Computed values

* wurtzite AlP (P63mc): DFT (LDA) volume per atom 20 Å3/atom
* ordered GeS0.5Se1.5 (C2), (001) biaxial strain, ε = +2.4%: DFT-PBEsol volume per atom 27 Å3/atom
* NbSSe (P3m1), (0001) biaxial strain, ε = +0.8%: GFN1-xTB (tight binding) volume per atom 16 Å3/atom
* TaSiCSn (P3m1), P = 5 GPa: WC volume per atom 16 Å3/atom
* ScBiFe2O6 (R3): DFT-PBEsol volume per atom 11 Å3/atom
* 4H-SiC, input structure: variant 1 in space group P63mc: SevenNet-l3i5+D3(BJ) (machine-learned potential) volume per atom 10 Å3/atom [experiment: SiC (R3m): volume = 10.33 Å³/atom (diffraction)]
* InAlB2Sb4 (Cm): PET-OMAD-S (machine-learned potential) volume per atom 24 Å3/atom
* ordered Mg0.5Hg0.5I2 (P-4m2): CHGNet 0.3.0+D3(BJ) (machine-learned potential) volume per atom 39 Å3/atom
* CdZn3O4 (Amm2): DFT-PBE volume per atom 13 Å3/atom
* CaLuB6C6 (R3m): PET-OMat-S (machine-learned potential) (remark: doubtful: it relaxed to a cell whose proportions differ from the given one's by over 8%) volume per atom 10 Å3/atom
* LaCu3S3 (R-3): MACE-MPA-0 (machine-learned potential) volume per atom 19 Å3/atom
* hcp Rh, uniaxially strained by -0.5% along [0001]: DFT-PBE volume per atom 14 Å3/atom [experiment: unstrained Rh (Fm-3m): volume = 13.75 Å³/atom (diffraction)]
* SnZnTe2 (P-4m2): PET-MAD-S 1.6 (machine-learned potential) volume per atom 36 Å3/atom
* Co2PtNiSi4 (Pm), at 1.5 GPa: GFN1-xTB (tight binding) (remark: doubtful: it relaxed to a cell whose proportions differ from the given one's by over 8%) volume per atom 13 Å3/atom
* In3AlO6 (R3), -0.75% uniaxial strain along [1-100]: DFT-PBEsol volume per atom 12 Å3/atom
* ordered SnSe0.25Te1.75 (P3m1): rev-vdW-DF2 volume per atom 31 Å3/atom
* HgMnTe2 (Cm): DFT-PBEsol volume per atom 32 Å3/atom
* Cu2OS (P2_1/m): DFT-PBEsol volume per atom 11 Å3/atom
* TiSi2TaC4 (P3m1), (11-20) biaxial strain, ε = -0.8%: PET-OMAD-S (machine-learned potential) volume per atom 12 Å3/atom
* TiVFe2 (P4/mmm): MACE-MPA-0 (machine-learned potential) volume per atom 12 Å3/atom
* In3GaAl2N6 (P3m1), uniaxially strained by +1.5% along [1-100]: DFT-PBEsol volume per atom 13 Å3/atom
* SnPbSeTe (R3m): rev-vdW-DF2 volume per atom 31 Å3/atom
* ordered Ti0.5Zr0.5N (P-6m2): DFT-PBEsol volume per atom 11 Å3/atom
* ordered Sn0.5Ge0.5O2 (P321), P = 1 GPa: DFT-PBEsol volume per atom 20 Å3/atom